Computed values

monoclinic NiLa2CaO6 (space group P2_1/c, No. 14) | DFT (r2SCAN) | magnetic moment per atom 0.00 μB per atom
cubic PdHfGe (100) (space group F-43m, No. 216) | DFT (r2SCAN) (remark: may be polar) | surface energy γ 1.97 J m⁻²
orthorhombic ZrY2O5 (space group Pnma, No. 62) | DFT (r2SCAN) | volume 11.8 Å^3/atom
rock-salt tantalum monocarbide (100) | DFT (r2SCAN) (remark: on (100), with the saddle 0.02 eV below the gas) | Ea(H2O(g) dissociative adsorption, r2SCAN) 0.00 eV
orthorhombic Y2Ba3O6 (space group Cmce, No. 64) | DFT (r2SCAN) | magnetic moment per atom 0.00 μB per atom
cubic Laves phase Ir2Sr, neutral vacancy on the iridium sublattice | DFT (r2SCAN) | net moment change per monovacancy (ΔM_vac) -2.75 μB
Na2ThIr4Si4 (space group I4/mmm), (001) surface | DFT (r2SCAN) | surface energy γ 0.28 J m⁻²
orthorhombic Ti5N6 (space group Cmc2_1, No. 36) | DFT (r2SCAN) | volume 10.2 Å^3/atom
monoclinic NaSi10As4 (space group C2/m, No. 12) | DFT (r2SCAN) | density 2.95 g/cm³ | E_coh per atom 4.00 eV atom⁻¹ | DOS at the Fermi level 0.248 per eV per atom
hexagonal PtBa3Te5 (space group P6_3/mcm, No. 193) | a learned potential, on a structure that the potential relaxed and DFT didn't | MLIP-relaxed volume (no DFT relaxation) 32.71 Å^3/atom | formation energy from a machine-learning potential on its own relaxed structure without DFT relaxation -1.321 eV atom⁻¹ | MLP-predicted formation energy with respect to competing phases for a structure relaxed by the MLP only, without DFT 213 meV atom⁻¹
rhombohedral Ga3Pt6Er (space group R-3c, No. 167) | DFT (r2SCAN) | volume 16.2 Å^3/atom
rhombohedral RhNaS2 (space group R-3m, No. 166) | DFT (r2SCAN) | density 4.47 g/cm³ | E_hull (compound itself excluded from the hull) 10 meV atom⁻¹ | E_coh per atom 4.04 eV atom⁻¹
monoclinic YCa3LiO5 (space group C2, No. 5), ion: Cu, by: interstitial, directions: 1 | a search for hops corrected in HSE06 (with a learned potential, which alone relaxed some or all structures) (remark: here with no correction for the supercell's size) | HSE06 migration barrier of interstitial Cu along the lowest-energy path 2.74 eV
rhombohedral BaAl2O4 (barium monoaluminate) (space group R-3m, No. 166) | r2SCANh | volume 15.2 Å^3/atom [lab value: BaAl2O4 (P6322): volume = 14.82 Å³/atom (diffraction)]
rhombohedral MoCu3AsSe3 (space group R3m, No. 160), elements: metals | DFT (r2SCAN) (remark: another defect is cheaper) | formation energy E_f of the most favorable swap defect between two different elements 2.58 eV
skippenite (Bi2TeSe2) | HSE06+D3 | volume 28.9 Å^3/atom [lab value: volume = 29.43 Å³/atom (diffraction)]
orthorhombic Cd3TeS2 (space group Fdd2, No. 43) | G₀W₀@r2SCAN (with r2SCAN's spin-orbit coupling added) | calculated smallest direct gap from G0W0 with spin-orbit coupling 1.82 eV | calculated ΔEg (direct minus fundamental, SOC-corrected G0W0) 0.00 eV
rhombohedral TcMo3V4 (11-20) (space group R-3m, No. 166) | DFT (r2SCAN) | vacuum work function 4.64 eV
GaCsS2-mC64 (001) (space group C2/c, No. 15) | DFT (r2SCAN) | valence band maximum below the vacuum level 5.03 eV
rhombohedral Zr25Co2Br48 (01-12) (space group R3m, No. 160) | r2SCAN+rVV10 | surface energy γ 0.43 J m⁻²
orthorhombic Pd5Mg2Si (space group Pbam, No. 55) | hybrid DFT (HSE06) | calculated band gap 0.00 eV
tetragonal TlHo3As4O16 (100) (space group P-4m2, No. 115) | band alignment in G0W0 (on r2SCAN's bands) (remark: 4f levels left out) | IP (G0W0) 9.75 eV | electron affinity χ of the lowest-energy surface from G_0W_0 5.12 eV
monoclinic CoP (cobalt monophosphide) (space group P2_1/c, No. 14) | DFT (r2SCAN) (remark: the magnetic order is undecided) | E(lowest non-FM order) − E(FM) 0.0 meV per magnetic atom
HfAu (space group Cmcm), (010) surface | DFT (r2SCAN) | vacuum work function 4.67 eV